First-principles data

Compound; Space group; Theory; Remark; V/N [Å^3/atom]; expt.
orthorhombic Mg3Ir2Cu; #65; PET-MAD-S 1.6 (machine-learned potential); -; 14.7; -
orthorhombic TiNb2C; #31; PET-MAD-S 1.6 (machine-learned potential); -; 14.8; -
hexagonal BaPt2Au3; #191; DFT-PBEsol; -; 20.4; -
Ag2SiSeTe2; Cmc21; MACE-MPA-0 (machine-learned potential); -; 29.6; -
cubic BaCu3O4; #223; DFT-PBEsol; -; 12.3; BaCu3O4 (Cmmm): volume = 14.97 Å³/atom (diffraction)
rhombohedral Ba2AuS2Br; #166; MACE-MPA-0 (machine-learned potential); -; 37.8; -
orthorhombic Pt8CoAuZn6; #65; DFT (r2SCAN); -; 14.5; -
Zr2Mo2C3; R3m; PET-OMAD-S (machine-learned potential); -; 12.5; -
monoclinic Cd3HgGe2Te8; #5; PET-MAD-S 1.6 (machine-learned potential); -; 35.4; -
monoclinic HfTi3Br10I2; #8; r2SCAN+D3(BJ); doubtful; 30.9; -
monoclinic MgZn3W4N8; #12; DFT (r2SCAN); -; 9.8; -
tetragonal Ti2Ni2Ga; #127; DFT-PBEsol; -; 13.4; -